DFT results

HSE06+D3 predicts that AgGaP2Se6 (P-31c) (+0.5% biaxial strain in the (0001) plane) has a length of lattice vector a of 6.403 Å, a cell length c of 13.62 Å, a theoretical density of 4.899 g/cm³, a mean NN distance of 2.304 Å, a minimum first-shell distance around Se of 2.192 Å and a maximum first-shell Se–neighbour separation r$_{max}$ of 2.192 Å. In the lab, unstrained AgGaP2Se6 (β, trigonal) shows a density of 5.05 g/cm³ (calculated from lattice parameters, X-ray density). In the lab, unstrained AgGaP2Se6 (P-31c) shows a = 6.375, c = 13.32 Å (diffraction).
r2SCAN+rVV10 predicts that MnTiTe$_4$ (C2/m) has a length of lattice vector a of 14.40 Å, a b-axis length of 3.854 Å, a cell length c of 6.608 Å, a theoretical density of 6.235 g/cm³, a mean NN distance of 2.736 Å and a lattice parameter β (conventional cell) of 117.0 °.
DFT (r2SCAN) gives Ti$_5$Si (R32) (at 5 gigapascals) a length of lattice vector a of 4.968 Å, a cell length c of 13.14 Å, a theoretical density of 4.742 g/cm³, a mean NN distance of 2.697 Å, a minimum first-shell distance around Si of 2.670 Å and a maximum first-shell Si–neighbour separation r$_{max}$ of 2.876 Å.
DFT (r2SCAN) predicts that In$_2$Cu$_2$Pd$_3$ (R$\bar{3}$m) (ε$_{biax}$ = -1% in the (0001) plane) has a length of lattice vector a of 4.429 Å, a cell length c of 19.24 Å, a theoretical density of 10.30 g/cm³, a mean NN distance of 2.610 Å, a minimum first-shell distance around In of 2.609 Å and a maximum first-shell In–neighbour separation r$_{max}$ of 3.292 Å.